Within DFT-PBE, a C substitutional on P (C<sub>P</sub>) in As3 Li4 P1 Zn4 (space group P-43m) (1/4 substitution) is found to have a substitution energy of 3.39 eV.
A sheet of TiSnSe2Te2 (space group Pm) (1 layer) was studied in r2SCAN+D3(BJ), where its formation energy equals -0.55 eV per atom.
Neutral O at an interstitial site (O<sub>i</sub>) in N2 Nb1 V1 (space group Pmm2) (32-atom host supercell, chemical potentials taken from the elemental phases) was studied in DFT-PBE, where its formation energy equals 2.92 eV.
the rutile MgF<sub>2</sub>(001) surface (space group P4<sub>2</sub>/mnm) (10.8-Å-thick slab) was studied in DFT-PBE, where its surface energy equals 0.96 J/m².
MgCd7S4Te2Se2 (space group Pm) was studied in DFT-PBEsol, where its density equals 5.092 g/cm³, its mean distance to the nearest neighbour equals 2.568 Å, its lattice constant a equals 6.984 Å, its lattice constant b equals 4.278 Å, its lattice constant c equals 14.76 Å and its β of the conventional cell equals 90.02 °.
the Al3 As1 Ga1 Sb3(11-20) surface (space group R3m) (6.5-Å-thick slab) was studied in DFT (LDA), where its ionization potential equals 5.02 eV.
Within DFT (LDA), a H substitutional on O (H<sub>O</sub>) in CaCl2-type TiO<sub>2</sub> (6.25% H doping, -1.5% biaxial strain in the (100) plane) (remark: doubtful) is found to have a net spin moment of the cell of 0.000 μB and a largest spin moment on one atom of 0.000 μB.
Within PET-OMat-S (machine-learned potential), a sheet of SnGeSe4 (space group P2/m) (1 layer) (remark: doubtful: it includes the strain energy of another functional's geometry) is found to have a formation energy of -0.21 eV per atom.
Within MACE-MPA-0 (machine-learned potential), As2 Ga3 In1 P1 Sb1 (space group Pmm2) is found to have a longitudinal speed of sound in a polycrystal of 4.363 km/s, a transverse speed of sound in a polycrystal of 2.380 km/s and an elastic Debye temperature of 267.4 K.
Within DFT-PBEsol, a Sb substitutional on Te (Sb<sub>Te</sub>) (next to 2 Hg and 2 Zn) in Hg1 Te4 Zn3 (space group Amm2) (Sb doping level: 6.25%) is found to have a lattice constant a of 4.336 Å, a lattice constant b of 8.743 Å, a lattice constant c of 12.43 Å, a mean distance from the doped site to its 4 nearest neighbours of 2.630 Å and a change in volume per atom of -0.283 %.
Within DFT-PBE, Ga2PAs (space group Cm) is found to have a lattice constant a of 6.890 Å, a lattice constant b of 3.979 Å, a lattice constant c of 6.894 Å, a density of 4.572 g/cm³, a mean distance to the nearest neighbour of 2.412 Å and a mean distance from P to its 4 nearest neighbours of 2.411 Å.
Al1 Cu1 (space group R-3m) was studied in DFT (LDA), where its theoretical band gap equals 0.00 eV. Experiment gives Al1 Cu1 (C2/m) a band gap of 0 eV (metallic, no gap).
Br1 Cl2 P3 Zn6 (space group P31m) was studied in PET-OMat-S+D3(BJ) (machine-learned potential) (remark: doubtful: the cell is unstable against strain in DFT), where its shear modulus (Hill average) equals 12.67 GPa, its Young's modulus (Hill average) equals 34.13 GPa and its Poisson's ratio (Hill average) equals 0.347.
Sb2Te3 (space group Pnma) was studied in MACE-MPA-0+D3(BJ) (machine-learned potential), where its volume equals 32.4 Å³ per atom. As measured, Sb2Te3 (R-3m) has a volume of 31.24 Å³/atom (diffraction).
Within PW91, SnSi2Ge (space group Fmm2) is found to have a formation energy of 0.18 eV per atom.
Within HSEsol, a (0001)-oriented surface of quartz (SiO<sub>2</sub>) (space group P3<sub>2</sub>21) (7.4-Å-thick slab) is found to have a theoretical band gap of 5.09 eV. Measurements on bulk SiO2 (α-quartz, P3121) find a band gap of 8.9 eV.
Within SevenNet-0 (machine-learned potential), Hf3NbN4 (space group C2/m) is found to have a formation energy of -1.62 eV per atom.
the delta′-Ti<sub>2</sub>N(110) surface (7.3-Å-thick slab) was studied in DFT (LDA) (remark: doubtful: it includes the strain energy of another functional's geometry), where its surface energy equals 3.35 J/m².
Within DFT-PBEsol, the marcasite FeTe<sub>2</sub>(001) surface (space group Pnnm) (3.8-Å-thick slab) (remark: doubtful) is found to have a surface energy of 1.01 J/m².
Within DFT-PBEsol, the (100) surface of PtGe2 (space group Pnnm) (5.8 Å film) is found to have a mean distance to the nearest neighbour of 2.426 Å, a distance between the film's outermost nuclei of 4.776 Å and a shortest distance between two atoms of 2.422 Å.
An Al substitutional on Sn (Al<sub>Sn</sub>) in Si1 Sn1 (space group R-3m) (Al doping level: 12.5%) was studied in DFT-PBEsol, where its lattice constant a equals 4.093 Å, its lattice constant c equals 21.34 Å, its mean distance from the doped site to its 4 nearest neighbours equals 2.556 Å and its change in volume per atom equals -3.313 %.
Within DFT (LDA), the Mg1 O4 Zn3(010) surface (space group Amm2) (11.9-Å-thick slab) (remark: doubtful: the gap is so narrow that the bands may be crossed or inverted) is found to have a theoretical smallest direct gap of 0.087 eV. In experiments on Mg0.25Zn0.75O (alloy, wurtzite, P63mc), the band gap is 3.8 eV (film, 300 K, optical absorption).
Within PET-OMAD-S (machine-learned potential), an Al substitutional on Ir (Al<sub>Ir</sub>) in Ir1 O4 Ti1 (space group Cmmm) (1/4 substitution) is found to have a substitution energy of -5.69 eV.
Within HSE06@PBE, the Al1 As2 Ga2 Sb1(100) surface (space group Imm2) (8.4-Å-thick slab) is found to have a theoretical smallest direct gap of 1.318 eV.